Calculated properties

Calculations on Y2Pt5Si2 (space group P4/mmm) with vdW-DF3-opt2 yield a volume per atom of 17.1 Å^3/atom.
With PET-OMAD-S (machine-learned potential), we obtain for AuNbN2 (space group R-3m) a formation energy per atom of -0.45 eV atom⁻¹.
Calculations on YCr2AlO6 (space group R3) with DFT-HSE06 yield a c44 of 115.2 GPa, a largest local spin magnetic moment μ_spin of 2.615 μB, a VRH Poisson's ratio of 0.287, a longitudinal wave speed c_L in a polycrystal of 8.258 km s⁻¹, a polycrystalline shear wave velocity of 4.510 km s⁻¹ and a θ_D from elastic constants of 688.0 K.
With DFT-r2SCAN, we obtain for Ba4PtLi (space group C2/m) a volume per atom of 52.0 Å^3/atom.
Calculations on zinc zirconate (ZnZrO3) (space group R3c) (in the unit cell of ZnTiO3) with DFT-PBEsol yield a c33 of 264.9 GPa, a c44 of 64.86 GPa, a VRH Poisson's ratio of 0.405, a longitudinal wave speed c_L in a polycrystal of 7.205 km s⁻¹, a polycrystalline shear wave velocity of 2.876 km s⁻¹ and a θ_D from elastic constants of 446.9 K.
Calculations on MgHg2ZnS4 (space group R3m) with WC yield a m_e* of 0.09 mₑ.
With SevenNet-0 (machine-learned potential), we obtain for MoFeIr2 (space group Pmmm) (remark: not the ground state; without LO-TO splitting) a maximum zone-center phonon frequency (no LO-TO splitting) of 215 cm^-1.
Calculations on Sc2ZrTiCo4 (space group P4/mmm) (+1.2% (100) biaxial strain) with MACE-MPA-0 (machine-learned potential) yield a strain energy E_s of 2.521 meV/atom and an average in-plane stress (σ_xx + σ_yy)/2 (tensile > 0) of 2.221 GPa.
With OFR2, we obtain for Pb2Sn2S3Te (space group Cm) a 50th-percentile optical transition energy of 2.173 eV.
Calculations on W2FeB2 (space group P4/mbm) (+1.5% uniaxial strain along [001]) with TPSS yield a net spin moment of 0.36 μB per atom.
Calculations on C12H12N2Te2 (space group P-1) (at 1 GPa) with r²SCAN+D3(BJ) yield a unit-cell edge length a of 6.554 Å, a b of 7.273 Å, a c of 7.495 Å, a density ρ of 2.484 g/cc, an average distance from each atom to its closest neighbor of 1.216 Å and a minimum distance from C to its nearest neighbors of 1.080 Å.
With DFT-r2SCAN, we obtain for hexagonal niobium diboride a D(E) averaged from about 0.2 eV below to about 0.2 eV above E_F of 0.325 states/eV per atom, an average band velocity magnitude at E_F of 8.587 10⁵ m/s, a G_VRH of 211.2 GPa, a Young's modulus E in the Hill approximation of 512.2 GPa, a c11 of 609.3 GPa and a c12 of 127.4 GPa. Experiment gives it a Young's modulus of 630 GPa.
Calculations on C4H10N12O8 (space group C2/c) with SCAN+rVV10 yield a computed band gap of 3.38 eV.
Calculations on MoCo2Cu (space group I4/mmm) with DFT-PBEsol yield a volume per atom of 11.5 Å^3/atom.
With PET-OMat-S (machine-learned potential), we obtain for GaAl5As6 (space group Pmm2) (pressure: 1 GPa) a volume per atom of 23.2 Å^3/atom.
With DFT-r2SCAN, we obtain for HfVCoSi2 (space group I-4m2) (remark: doubtful: it relaxed to a cell whose proportions differ from the given one's by over 8%) a net spin moment of 0.76 μB per atom.
With rVV10, we obtain for CuFeBi (space group P4/nmm) a formation energy per atom of 0.23 eV atom⁻¹.
Calculations on TaPt6Sn (space group P4/mmm) (-4.5% biaxial strain in the (001) plane) with OFR2 yield a volume per atom of 15.3 Å^3/atom.
Calculations on Ba3Ga2O6 (space group I4/mmm) (pressure: 20 GPa) with DFT-PBEsol yield a volume per atom of 13.3 Å^3/atom.
Calculations on ZrTeSe4 (space group C2/m) with v2-sregTM yield a m_e* of 0.18 mₑ.
With GLLB-SC, we obtain for MgBH5 (space group C2/c) a computed min. direct gap of 8.632 eV.
Calculations on Hg2Zn3Se4Te (space group Imm2) with MACE-MPA-0 (machine-learned potential) yield a G_VRH of 17.79 GPa, a Young's modulus E in the Hill approximation of 47.35 GPa, a VRH Poisson's ratio of 0.331, a longitudinal wave speed c_L in a polycrystal of 3.350 km s⁻¹, a polycrystalline shear wave velocity of 1.685 km s⁻¹ and a θ_D from elastic constants of 186.2 K.
With DFT-HSE06, we obtain for 2H-BaNiO3 (space group P63/mmc) a volume per atom of 13.2 Å^3/atom. Measurements on it find a volume of 13.20 Å³/atom (diffraction).
Calculations on U2Mn3Si (space group P63/mmc) with MACE-MPA-0 (machine-learned potential) yield a volume per atom of 14.8 Å^3/atom.
Calculations on rhombohedral perovskite potassium niobium oxide (-4.5% (11-20) biaxial strain) with DFT-r2SCAN (remark: doubtful) yield a directionally averaged hole effective mass (harmonic mean) of 1.444 mₑ.
Calculations on BaYCo2O5 (space group P4/mmm) ((001)-layered antiferromagnetic order) with DFT-r2SCAN yield a unit-cell edge length a of 3.842 Å, a c of 7.570 Å, a density ρ of 6.302 g/cc and an average distance from each atom to its closest neighbor of 2.093 Å. In the lab, BaYCo2O5 (P4/mmm) shows a = 3.891, c = 7.499 Å (diffraction).
Calculations on C6H18Cl4P2Si (space group P21/c) (pressure: 1 GPa) with HSE06+D3 yield a first-shell H bond distance (max.) of 1.091 Å and a ΔV/V of -6.540 %.
Calculations on Ba2FeO5 (space group I4mm) (uud state) with DFT (LDA) yield a spin polarization around the Fermi energy of 20.38 %, a largest local spin magnetic moment μ_spin of 1.433 μB and an energy relative to the FM-initialized state of -7.143 meV per Fe atom.
Calculations on Cu2CdSiSe2Te2 (space group Fmm2) (-0.75% (100) biaxial strain) with DFT-HSE06 yield a computed band gap of 1.21 eV.
Calculations on TiMoRu2 (space group P4/mmm) (-1.6% (100) biaxial strain) with DFT (LDA) yield an average band velocity magnitude at E_F of 4.076 10⁵ m/s.
Calculations on HfSn3S7Se (space group R3m) (-0.8% (0001) biaxial strain) with DFT-PBEsol yield a volume per atom of 23.1 Å^3/atom.
With vdW-DF-cx+U+SOC, we obtain for Eu2H3Br (space group P-3m1) a largest local spin magnetic moment μ_spin of 6.699 μB and a maximum absolute m_orb over all atomic sites of 0.021 μB.